Calculated properties

At the DFT (LDA) level, cubic Al3Fe5 (Im-3m, no. 229) shows a mean atomic volume of 11 Å^3/atom.
In experiments on unstrained C12H12Br4CuN2 (P-1), the volume is 12.62 Å³/atom (120 K, diffraction). According to rVV10, triclinic C12H12Br4CuN2 (P-1, no. 2) ((100) plane strained biaxially by +0.8%) has a mean atomic volume of 12 Å^3/atom.
According to PET-OMat-S (machine-learned potential), hexagonal Cu7Ag (P-6m2, no. 187) (pressure: 3 GPa) has a mean atomic volume of 13 Å^3/atom.
According to DFT-PBEsol, monoclinic CuNi3Co3 (Cm, no. 8) has a mean atomic volume of 11 Å^3/atom.
In experiments on Al (Fm-3m), the volume is 16.41 Å³/atom (diffraction). At the DFT-r2SCAN level, hcp Al shows a mean atomic volume of 16 Å^3/atom.
According to DFT-PBEsol, tetragonal GaNiPtPd (P4/nmm, no. 129) has a mean atomic volume of 13 Å^3/atom.
At the PET-MAD-S 1.6 (machine-learned potential) level, trigonal Cd2TaTi3C2 (P3m1, no. 156) shows a mean atomic volume of 15 Å^3/atom.
In the lab, Cu2ZnGeSe4 (I-42m) shows a volume of 21.73 Å³/atom (diffraction). At the PET-OMat-S (machine-learned potential) level, stannite Cu2ZnGeSe4 (I-42m) shows a mean atomic volume of 23 Å^3/atom.
According to DFT-r2SCAN, trigonal Pb3P2Se6 (P-3, no. 147) (+1% [1-100] uniaxial strain) has a mean atomic volume of 29 Å^3/atom.
At the r2SCAN+D3(BJ) level, trigonal Zr2HfSe6 (P-31c, no. 163) ((0001) plane strained biaxially by +1%) shows a mean atomic volume of 26 Å^3/atom.
According to MACE-MPA-0 (machine-learned potential), TiAu6Sn (C2/m) (+1.5% biaxial strain in the (001) plane) (remark: doubtful: it relaxed to a cell whose proportions differ from the given one's by over 8%) has a mean atomic volume of 19 Å^3/atom.
According to PET-OMAD-S (machine-learned potential), NiCu5 (Cmmm) (at 5 GPa) has a mean atomic volume of 11 Å^3/atom.
At the DFT-HSE06 level, Cs3SO4H (P-43m) (+1% uniaxial strain along [111]) shows a mean atomic volume of 24 Å^3/atom.
At the DFT-r2SCAN level, Ge3Si5 (Pmm2) shows a mean atomic volume of 21 Å^3/atom.
As measured, AuKCl4 (P21/c) has a volume of 27.61 Å³/atom (diffraction). According to PET-OMAD-S (machine-learned potential), monoclinic AuKCl4 (P2_1/c, no. 14) has a mean atomic volume of 28 Å^3/atom.
At the r2SCAN+SOC level, trigonal Re7V2 (P-3m1, no. 164) ((0001) plane strained biaxially by -2.4%) shows a mean atomic volume of 14 Å^3/atom.
At the DFT-r2SCAN level, orthorhombic AlSc2Sb (Cmcm, no. 63) shows a mean atomic volume of 24 Å^3/atom.
At the DFT-PBEsol level, trigonal ordered Hg0.25Zn0.75S (P3m1, no. 156) ((0001) plane strained biaxially by -2%) shows a mean atomic volume of 20 Å^3/atom.
According to DFT-PBEsol, Cd6TeS5 (P31m) has a mean atomic volume of 26 Å^3/atom.
At the SevenNet-l3i5+D3(BJ) (machine-learned potential) level, monoclinic C2H3AgClN (P2_1/m, no. 11) shows a mean atomic volume of 13 Å^3/atom.
According to r2SCAN+D3(BJ)-ATM, triclinic C4H8N2O2Se (P-1, no. 2) ((010) plane strained biaxially by +0.5%) has a mean atomic volume of 10 Å^3/atom.
Experimentally, RhZr (Pm-3m) has a volume of 17.24 Å³/atom (diffraction). At the DFT-r2SCAN level, orthorhombic RhZr (Cmmm, no. 65) shows a mean atomic volume of 18 Å^3/atom.
At the LAK level, trigonal Al2In2NP3 (P3m1, no. 156) shows a mean atomic volume of 21 Å^3/atom.
At the sX-LDA level, PbZnSe2 (Pmmn) shows a mean atomic volume of 26 Å^3/atom.